{"formula": "Cr1 Mo1 O6", "sg": "Amm2", "case": "(001) biaxial strain, ε = +0.75%", "xc": "MACE-MPA-0 (machine-learned potential)", "V/N [A^3/atom]": 15.9}
{"formula": "Ta3NiSi4", "sg": "Pm", "case": "-3% biaxial strain in the (001) plane", "xc": "RPBE", "V/N [A^3/atom]": 15.0}
{"formula": "Cu2 F1 N1", "sg": "P-4m2", "case": "at 10 GPa", "xc": "r2SCAN+rVV10", "V/N [A^3/atom]": 10.6}
{"formula": "N6 Nb1 Ti5", "sg": "C2/m", "xc": "PBEsol", "V/N [A^3/atom]": 9.5}
{"formula": "B2 C2 Cd3 Ge3", "sg": "P-6m2", "xc": "PET-OMat-S (machine-learned potential)", "V/N [A^3/atom]": 16.0}
{"formula": "Ga1 In1 N2", "sg": "P3m1", "case": "(10-10) biaxial strain, ε = -1%", "xc": "optB88-vdW", "V/N [A^3/atom]": 13.9}
{"formula": "Ba2 O6 Sn1 Zr1", "sg": "P4/mmm", "case": "at 6 GPa", "xc": "CHGNet 0.3.0 (machine-learned potential)", "V/N [A^3/atom]": 14.5}
{"formula": "cubic germanium monosulfide", "sg": "Fm-3m", "xc": "LDA", "V/N [A^3/atom]": 18.5, "experiment": "GeS (Pnma): volume 20.54 Å³/atom (diffraction)"}
{"formula": "ScGa3O6", "sg": "Cm", "case": "+0.8% biaxial strain in the (001) plane", "xc": "PET-OMat-S (machine-learned potential)", "V/N [A^3/atom]": 11.2}
{"formula": "Au2 In3 Sn1", "sg": "R3m", "case": "+0.5% axial strain in the [1-100] direction", "xc": "PET-OMAD-S (machine-learned potential)", "V/N [A^3/atom]": 23.7}
{"formula": "Ge3 Si5", "sg": "R3m", "xc": "PET-OMAD-S (machine-learned potential)", "V/N [A^3/atom]": 20.9}
{"formula": "Co1 Ni1 Pt2 Si4", "sg": "Pm", "case": "-1% axial strain in the [001] direction", "xc": "PET-OMat-S (machine-learned potential)", "V/N [A^3/atom]": 13.5}